Task: estimate the PET-MAD-S 1.6 (machine-learned potential) result for RbLiZnS2 (space group C2/c, monoclinic) (biaxial ε_∥ = +1.5%, (100) plane).
Answer: energy relative to the unstrained cell 1.792 meV/atom and mean in-plane stress, positive in tension 0.840 GPa

Task: estimate the vdW-DF2 result for carbon dioxide-I.
Answer: lowest optical phonon at the zone centre (negative if imaginary) 71.82 cm⁻¹

Task: estimate the r2SCAN meta-GGA result for CdHg3S4 (space group R3m, rhombohedral) (external pressure of 0.5 GPa).
Answer: lattice constant a 4.174 Å, lattice constant c 40.82 Å, density 6.814 g/cm³, mean distance to the nearest neighbour 2.552 Å and mean distance from the S site to its 4 nearest neighbours 2.554 Å

Experiment gives unstrained CaWO4 (I41/a) an electronic permittivity of 3.5 (single crystal, along c). Experiment gives unstrained CaWO4 (scheelite, I41/a) a refractive index of 1.918 (at 589 nm).
Task: estimate the GGA-PBEsol result for calcium tungsten oxide (space group I4_1/a, tetragonal) (+1.5% shear, axes [001] and [110]).
Answer: lowest optical phonon at the zone centre (negative if imaginary) 76.44 cm⁻¹, mean electronic relative permittivity 3.930 and long-wavelength refractive index (mean over directions) 1.982

Q: What does r2SCAN meta-GGA give for HfCo3 (space group Pm-3m, cubic) (fixed HfIr3 cell) (remark: doubtful)?
A: The lowest optical phonon at the zone centre (negative if imaginary) is 35.44 cm⁻¹.

Task: estimate the HSE06 hybrid DFT result for ZrVAl2 (space group P4/mmm) (on the lattice of TiVAl2).
Answer: theoretical band gap 0.00 eV

In experiments on SrFI (P4/nmm), a = 4.253 Å.
Task: estimate the r2SCAN meta-GGA result for SrFI (space group P4/nmm).
Answer: density 4.679 g/cm³, mean distance to the nearest neighbour 2.817 Å, lattice constant a 4.258 Å and mean distance from the Sr site to its 4 nearest neighbours 2.514 Å

Q: What does PET-MAD-S 1.6 (machine-learned potential) give for Zr2Cu2GeSiSb2 (space group P-4m2, tetragonal)?
A: The shear modulus (Hill average) is 48.74 GPa, the Young's modulus (Hill average) is 126.9 GPa, the elastic constant C11 is 187.9 GPa, the elastic constant C12 is 78.81 GPa, the elastic constant C13 is 75.74 GPa and the elastic constant C33 is 137.7 GPa.

Q: What does GGA-PBEsol give for Fr2Ag5AuS4 (space group C2/m)?
A: The mean distance from Ag to its 2 nearest neighbours is 2.364 Å and the mean distance from Au to its 2 nearest neighbours is 2.322 Å.

Task: estimate the GGA-PBEsol result for CdHg3Se2Te2 (space group Cmm2, orthorhombic).
Answer: energy of formation -0.24 eV per atom

Task: estimate the GGA-PBEsol result for MgCdZn2Se2S2 (space group C2, monoclinic) (-2.25% equibiaxial strain in (001), other strain components zero).
Answer: energy relative to the unstrained cell 10.51 meV/atom and mean in-plane stress, positive in tension -3.416 GPa

Q: What does GGA-PBEsol give for Pt4Pd6LiZn (space group I4/mmm, tetragonal) (remark: without LO-TO splitting)?
A: The top optical phonon is 417 cm⁻¹.

Q: What does GGA-PBEsol give for Li3ScAs2 (space group P-3m1, trigonal)?
A: The volume is 15.5 Å³ per atom.

Task: estimate the r²SCAN+D3(BJ) result for KRb2BiF6 (space group R3, rhombohedral) (remark: doubtful: it includes the strain energy of another functional's geometry).
Answer: energy of mixing from Rb3BiF6 and K3BiF6 in the R3 structure 3.809 meV/atom

Q: What does HSE06 hybrid DFT give for MgCu2SnTe4 (space group I-4, tetragonal)?
A: The theoretical smallest direct gap is 0.782 eV and the hole mass (harmonic mean over directions) is 0.207 m_e.

Q: What does SCAN+rVV10 give for Pt2NiGa (space group P4/mmm, tetragonal)?
A: The density of states within about 0.2 eV of the Fermi level is 0.400 states/eV per atom, the mean Fermi velocity is 3.661 10⁵ m/s, the spin polarisation near the Fermi level is -49.41 % and the largest spin moment on one atom is 0.762 μB.

Task: estimate the rVV10 result for AsP3Te6 (space group Cm, monoclinic).
Answer: volume 28.8 Å³ per atom

Q: What does HISS+SOC give for CdZrPbO5 (space group P-1, triclinic)?
A: The theoretical band gap is 3.44 eV.

Q: What does GGA-PBEsol give for NaInAs2O7 (space group C2, monoclinic) (remark: without LO-TO splitting)?
A: The top optical phonon is 872 cm⁻¹.

Task: estimate the HSE06 hybrid DFT result for Lu4Pd3PtBi4 (space group P-43m, cubic).
Answer: energy of formation -1.13 eV per atom

Q: What does r²SCAN+rVV10 give for Pd2Se2IBr3 (space group Pm, monoclinic)?
A: The energy of formation is -0.45 eV per atom.

Task: estimate the HSE06 hybrid DFT result for Sc6IrRuPt4 (space group C2/m) (remark: doubtful: the cells may differ in a second way, such as a distortion that only some of them made, so their differences needn't come from the stated change).
Answer: density of states within about 0.4 eV of the Fermi level 0.405 states/eV per atom and energy of mixing from Sc3RuPt2 and Sc3IrPt2 in the P-3m1 structure 1.365 meV/atom

Task: estimate the HSE06 hybrid DFT result for Cr2MoVN4 (space group P3m1, trigonal).
Answer: bulk modulus 370 GPa

Q: What does r2SCAN meta-GGA give for Zr4Nb3 (space group I4/mmm, tetragonal) (fixed Ta4Nb3 cell)?
A: The lowest optical phonon at the zone centre (negative if imaginary) is 55.47 cm⁻¹.